In the lab, InNaTe2 (I4/mcm) shows a = 8.33 Å. With r²SCAN+D3, we obtain for InNaTe$_{2}$ in I4/mcm, tetragonal a lattice parameter a of 8.265 Å and a lattice parameter c of 7.192 Å.

In experiments on Ba3Se9Ta2 (P21/c), a = 7.358, b = 12.374, c = 17.593 Å (monoclinic Ba3TM2Se9 type, 273 K, single-crystal XRD, on the paper's own axes). Calculations on Ba$_{3}$Se$_{9}$Ta$_{2}$ in P2$_{1}$/c, monoclinic with revPBE (remark: it relaxed far from the starting structure) yield a lattice parameter a of 7.666 Å, a length of lattice vector b of 13.024 Å, a lattice parameter c of 18.243 Å and an angle β between lattice vectors a and c of 92.16 deg.

As measured, Cs2O12TeW3 (P63) has a = 7.328, c = 12.408 Å (296 K, diffraction). With MS2, we obtain for Cs$_{2}$O$_{12}$TeW$_{3}$ in P6$_{3}$, hexagonal a lattice parameter a of 7.329 Å and a lattice parameter c of 12.568 Å.

Experimentally, SiV3 (Pm-3n) has a = 4.725 Å (cubic). Calculations on A15 SiV$_{3}$ in Pm$\bar{3}$n, cubic with HSEsol yield a lattice parameter a of 4.621 Å.

In experiments on Na2O4W (Fd-3m), a = 9.13 Å (298 K, diffraction). With SCAN, we obtain for Na$_{2}$O$_{4}$W in Fd$\bar{3}$m, cubic a lattice parameter a of 9.029 Å.

Experiment gives AsClHg3S4 (P63mc) a = 7.45, c = 9.022 Å (single crystal, 293 K, single-crystal X-ray diffraction). With optB86b-vdW, we obtain for AsClHg$_{3}$S$_{4}$ in P6$_{3}$mc, hexagonal a lattice parameter a of 7.522 Å and a lattice parameter c of 8.941 Å.

Experiment gives CrSi (P213) a = 4.607 Å. With OFR2, we obtain for CrSi in P213 a lattice parameter a of 4.570 Å.

Calculations on monoclinic double perovskite NbO$_{6}$Sr$_{2}$Y with B3LYP yield a lattice parameter a of 5.838 Å, a length of lattice vector b of 5.928 Å, a lattice parameter c of 10.130 Å and an angle β between lattice vectors a and c of 125.00 deg.

Measurements on Si2Y (P6/mmm) find a = 3.83, c = 4.14 Å (diffraction). With HSEsol, we obtain for hexagonal Si$_{2}$Y a lattice parameter a of 4.021 Å and a lattice parameter c of 3.962 Å.

When BaO3Ti (P4mm) is measured, a = 3.994, c = 4.033 Å (tetragonal perovskite, XRD). Calculations on tetragonal perovskite BaO$_{3}$Ti with PBE yield a lattice parameter a of 3.989 Å and a lattice parameter c of 4.190 Å.

In experiments on PbS (Fm-3m), a = 5.935 Å. With r2SCAN, we obtain for rocksalt PbS a lattice parameter a of 5.974 Å.

In the lab, Tl2Ba2CaCu2O8 (I4/mmm) shows a = 3.856, c = 29.186 Å. With HSEsol, we obtain for Tl2Ba2CaCu2O8 in I4/mmm a lattice parameter a of 3.818 Å and a lattice parameter c of 29.629 Å.